Calculated properties

Compound, Space group, System, experiment, Theory, Remark, Result
T2-Ta5B2Si, I4/mcm, -, -, PBEsol, -, atomic volume 13.8 Å³ per atom
rubidium fluoride (RbF), P6_3/mmc, -, RbF (Fm-3m): volume 22.43 Å³/atom (diffraction), MACE-MPA-0 (machine-learned potential), -, atomic volume 27.9 Å³ per atom
wolframite-type zinc tungsten oxide, -, +0.5% biaxial strain in the (001) plane, unstrained ZnWO4 (P2/c): volume 11.03 Å³/atom (diffraction), MACE-MPA-0 (machine-learned potential), -, atomic volume 11.7 Å³ per atom
RuSiS4, Cmmm, -, -, PET-OMat-S (machine-learned potential), -, E_form -0.24 eV per atom
ordered Si1.5Ge0.5C, P3m1, -, -, LDA, "doubtful: the average over energy may be far from the value at the Fermi level itself, and can even change the other way", N(E) within ~0.4 eV of EF 0.225 states/eV per atom
ordered In0.25Ga0.5Sc0.25N, P3m1, -0.5% uniaxial strain along [0001], -, PBEsol, -, atomic volume 13.1 Å³ per atom
CrTi4NbN6, P-3m1, -, -, HSEsol, -, magnetization M 0.16 Bohr magnetons per atom
YSc4N5, R-3m, -, -, r²SCAN, -, calculated band gap 0.28 eV
Ga4AlP5, R3m, -, -, PBE, doubtful, electron band mass 0.37 m_0
ErMn2AlAs, I4mm, -, -, r²SCAN, -, N(E) within ~0.2 eV of EF 1.373 states/eV per atom; spin polarization near the Fermi level -65.57 %; maximum site-projected spin moment 2.698 Bohr magnetons
HfSi5N8, R-3m, -, -, PBEsol, without LO-TO splitting, top zone-centre optical mode 937 cm-1
CSiO4, F-43m, -, -, PBEsol, -, Poisson's ratio (Voigt–Reuss–Hill average) 0.330; longitudinal sound velocity vl (polycrystalline) 11.38 km/s; polycrystalline shear wave velocity 5.735 km/s; Debye characteristic temperature from elastic data 806.4 K
CaTiMoO6, P312, -2% uniaxial strain along [0001], -, r²SCAN, -, average transverse strain 0.331 %
ordered Mg0.5Zn0.5O, P-6m2, -0.8% uniaxial strain along [0001], -, revPBE+D3(BJ), -, softest optical mode frequency at q = 0 (negative if unstable) 191.9 cm-1
In2GaP3, Imm2, -0.8% uniaxial strain along [001], -, r²SCAN, without LO-TO splitting, top zone-centre optical mode 367 cm-1
PbCaF4, R-3m, -, -, LDA, -, electron band mass 0.85 m_0
ordered Ga0.75Al0.25As, P3m1, +1.2% uniaxial strain along [0001], -, LDA, -, "strain energy Es 1.485 meV atom⁻¹; σ (uniaxial, tension positive) 1.786 GPa"
MgAg2, Immm, -1.5% uniaxial strain along [001], -, LDA, -, atomic volume 16.5 Å³ per atom
tetragonal SrHfO3, I4/mcm, -, SrHfO3 (Pnma): formation enthalpy -3.6969 eV/atom (298 K), PBE, doubtful, E_form -3.32 eV per atom
RbBe2BO3F2, R32, -3% uniaxial strain along [0001], unstrained RbBe2BO3F2 (R32): optical gap 8.18 eV (UV absorption edge), HSE06@PBE, -, calculated Eg (direct) 8.106 eV
MnGe, P213, -, "a = 4.78 Å (cubic B20, 1.8 K, neutron powder diffraction)", PBE, -, a-axis length 4.759 Å; density 7.863 g cm⁻³; ⟨dNN⟩ 2.421 Å
HfVTiN3, P3m1, -, -, PET-OMat-S (machine-learned potential), -, E_form -1.52 eV per atom
zinc-blende boron monophosphide, F-43m, -2% uniaxial strain along [110], -, r²SCAN, -, "strain energy Es 6.177 meV atom⁻¹; σ (uniaxial, tension positive) -8.451 GPa"
TaNbVN3, P-6, +2% biaxial strain in the (11-20) plane, -, PBEsol, doubtful, N(E) within ~0.2 eV of EF 0.204 states/eV per atom